Crystal & Space group & Theory & Result & measured \\
\hline
KGaF4 & I-42m & r2SCAN+rVV10 & calculated smallest valence-to-conduction band separation at the same k-point 6.64 eV & - \\
Br1 Cs1 F6 & R-3 & HSE06 & calculated smallest valence-to-conduction band separation at the same k-point 5.26 eV & - \\
As1 Ge1 Se1 & Pnna & HSE06 & calculated smallest valence-to-conduction band separation at the same k-point 2.38 eV & - \\
Cu1 Na1 S3 Zr1 & Cmcm & PBE & calculated smallest valence-to-conduction band separation at the same k-point 0.59 eV & band gap 1.4 eV (powder, diffuse reflectance) \\
Cl4 O3 S2 & P-3 & r2SCAN+D4 & calculated smallest valence-to-conduction band separation at the same k-point 2.00 eV & - \\
As2 Li4 O7 & C2 & r2SCAN & calculated smallest valence-to-conduction band separation at the same k-point 4.91 eV & - \\
Br4 Cl4 N3 P3 & P1 & r2SCAN+D4 & calculated smallest valence-to-conduction band separation at the same k-point 2.82 eV & - \\
NaMnP & Pnma & r2SCAN & calculated smallest valence-to-conduction band separation at the same k-point 1.61 eV & - \\
Cu2PdO3 & Ama2 & r2SCAN & calculated smallest valence-to-conduction band separation at the same k-point 0.84 eV & - \\
La2 O11 Ti4 & C2/m & r2SCAN & calculated smallest valence-to-conduction band separation at the same k-point 2.81 eV & - \\
Au3 K1 S2 & P-3m1 & HSEsol & calculated smallest valence-to-conduction band separation at the same k-point 2.54 eV; D_calc 7.20 g/cm³; energy above the convex hull of competing phases 1 meV/atom & - \\
orthorhombic LaFeO3 & - & r2SCAN+U & calculated smallest valence-to-conduction band separation at the same k-point 2.69 eV & - \\